{"formula": "zinc-blende gallium(III) arsenide(110) surface", "case": "6.0 Å film", "xc": "DFT (PBE)", "ionization energy [eV]": 4.97, "experiment": "ionisation energy = 5.47 eV (single crystal, (110) face, cleaved surface, photoelectric yield spectra)"}
{"formula": "In3GaSe2S2", "sg": "R3m", "case": "point defect S_Ga^0, under +2.4% of biaxial strain in the (0001) plane (on the ordered crystal's own axes), 32-atom cell, from the pure elements", "xc": "DFT-LDA", "remark": "doubtful: it includes the strain energy of another functional's geometry", "formation enthalpy [eV]": 1.61}
{"formula": "SnGeO4", "sg": "Pnc2", "case": "point defect V_Ge^0, 24-atom cell, from the pure elements", "xc": "DFT (PBEsol)", "formation enthalpy [eV]": 11.50}
{"formula": "Sr2ZnN2", "sg": "I4/mmm", "case": "Y substituting for Sr, 1 in 10", "xc": "r2SCAN meta-GGA", "energy of substitution [eV]": -1.10}
{"formula": "SrNi2Ge2", "sg": "I4/mmm", "case": "(101) surface, 3.8 Å film", "xc": "r²SCAN+rVV10", "remark": "doubtful: it includes the strain energy of another functional's geometry", "surface energy γ [J m-2]": 1.24}
{"formula": "B3 aluminium antimonide(110) surface", "case": "10.9 Å film", "xc": "HSE06 hybrid DFT", "ionization energy [eV]": 5.27, "experiment": "ionisation energy = 5.22 eV (single crystal, (110) face, 2e+17 carriers per cm³, 300 K, p-type, photoemission threshold)"}
{"formula": "Zr2VWS8", "case": "two-dimensional structure", "xc": "DFT (PBE)", "remark": "not the ground state", "DOS within ~0.4 eV of E_F [states/eV per atom]": 0.514, "spin polarisation of the electronic states near the Fermi level [%]": 29.80}
{"formula": "I-Cu2WS4", "sg": "I-42m", "xc": "r²SCAN+D3(BJ)", "calculated E_g [eV]": 1.62, "experiment": "optical gap = 2.1 eV (roughly, at an unstated temperature, by diffuse reflectance, on a powder)"}
{"formula": "tetragonal tungsten silicide", "sg": "I4/mmm", "case": "point defect Ti_W, under +2% of biaxial strain in the (001) plane, 1 in 9", "xc": "PET-MAD-S 1.6 (machine-learned potential)", "energy of substitution [eV]": -0.40}
{"formula": "BN", "sg": "Fmm2", "xc": "rev-vdW-DF2", "mean atomic volume [A^3/atom]": 8.9, "experiment": "BN (F-43m): volume = 5.91 Å³/atom (diffraction)"}
{"formula": "cesium hexachlorotellurate (Cs2TeCl6)", "sg": "Fm-3m", "case": "(111) face, 11.6 Å film", "xc": "HSE06@PBE", "calculated E_g [eV]": 3.28, "experiment": "bulk Cs2TeCl6 (Fm-3m): optical gap = 2.51 eV (powder, optical absorption edge)"}
{"formula": "9R-zinc(II) sulfide(11-20) surface", "sg": "R3m", "case": "3.8 Å film", "xc": "DFT (PBE)", "surface energy γ [J m-2]": 0.30}
{"formula": "Ni3Sn4", "sg": "C2/m", "case": "(001) surface, 15.3 Å film", "xc": "DFT-LDA", "work function Φ [eV]": 4.52}
{"formula": "hexagonal diamond (carbon)", "case": "(10-10) face, 17.4 Å film, hydrogen-capped", "xc": "PET-OMat-S (machine-learned potential)", "γ (relative to bulk and molecular H2) [J m-2]": -0.875}
{"formula": "A15 Ti3Sb", "xc": "BLYP", "DOS within ~0.4 eV of E_F [states/eV per atom]": 1.493}
{"formula": "BaSiN2(001) surface", "sg": "Cmce", "case": "11.3 Å film", "xc": "HSE06@PBE", "calculated E_g [eV]": 3.07, "experiment": "bulk BaSiN2 (Cmce): optical gap = 4.1 eV (roughly, at an unstated temperature)"}
{"formula": "IrAl", "sg": "P3m1", "case": "point defect V_Al^0 (site 3 of 4), under -3% of biaxial strain in the (0001) plane, 32-atom cell, Ir-rich", "xc": "DFT (PBE)", "formation enthalpy [eV]": 0.45}
{"formula": "Mg3H2Cl4", "sg": "I4/mmm", "xc": "MACE-MPA-0 (machine-learned potential)", "ΔH_f [eV atom⁻¹]": -1.26}
{"formula": "rhombohedral germanium monoselenide", "sg": "R3m", "case": "two-dimensional structure, 2 layers", "xc": "rev-vdW-DF2", "remark": "doubtful", "ionization energy [eV]": 4.65, "experiment": "GeSe (orthorhombic layered, Pnma): ionisation energy = 5.48 eV (XPS)"}
{"formula": "SiGe(100) surface", "sg": "C2/m", "case": "12.8 Å film, hydrogen-capped", "xc": "DFT (PBEsol)", "calculated minimum direct band gap [eV]": 0.796}
{"formula": "CaLaAlO4", "sg": "I4mm", "case": "(100) surface, 3.7 Å film", "xc": "r2SCAN meta-GGA", "CBM depth below vacuum [eV]": 1.18}
{"formula": "Pt2Mo-type VNi2(001) surface", "sg": "Immm", "case": "11.3 Å film", "xc": "DFT (PBEsol)", "surface energy γ [J m-2]": 3.11}
{"formula": "PtAuSn2", "sg": "P-3m1", "case": "(11-20) surface, 6.4 Å film", "xc": "DFT (PBE)", "surface energy γ [J m-2]": 0.76}
{"formula": "MoTe2", "sg": "P21/m", "case": "sheet, 1 layer", "xc": "DFT-LDA", "remark": "doubtful: it includes the strain energy of another functional's geometry", "ΔH_f [eV atom⁻¹]": -0.22}
{"formula": "LuInTa2O8", "sg": "P2", "xc": "optB88-vdW", "remark": "doubtful", "hole conductivity effective mass (directional harmonic mean) [m_0]": 1.757}
{"formula": "alpha-strontium(001) surface", "case": "9.0 Å film", "xc": "HSE06 hybrid DFT", "calculated E_g [eV]": 0.00, "experiment": "bulk Sr (Fm-3m): band gap = 0 eV (a metal, no gap)"}
{"formula": "aluminium oxide (Al2O3)", "sg": "R-3", "case": "point defect V_Al^0 (site 3 of 3), 40-atom cell", "xc": "r2SCAN meta-GGA", "average outward displacement of the defect's nearest neighbors [Å]": 0.133, "displacement d_max of the most displaced host atom [Å]": 0.181}
{"formula": "ZrTiN2", "sg": "R-3m", "case": "point defect H_i^0, 32-atom cell", "xc": "revTPSS", "DOS within ~0.4 eV of E_F [states/eV per atom]": 0.358}
{"formula": "TiRh(11-20) surface", "sg": "P-6m2", "case": "8.6 Å film", "xc": "DFT (PBE)", "DOS within ~0.2 eV of E_F [states/eV per atom]": 1.417}
{"formula": "α-quartz silicon dioxide", "xc": "rigid-ion Morse (force field)", "mean atomic volume [A^3/atom]": 12.7, "experiment": "volume = 12.56 Å³/atom (diffraction)"}
{"formula": "WVS4", "sg": "C2/m", "case": "sheet, 3 layers", "xc": "PBE+D3(BJ)", "⟨d_NN⟩ [Å]": 2.357, "out-of-plane distance between the outermost atoms [Å]": 14.88, "average layer spacing d_avg [Å]": 5.909}
{"formula": "Zr8SiCN6", "sg": "C2/m", "xc": "PET-MAD-S 1.6 (machine-learned potential)", "remark": "doubtful: the cell and its end members may not have kept one structure", "alloy formation enthalpy from the P2/m parent compounds Zr4CN3 and Zr4SiN3 [meV/atom]": 46.89}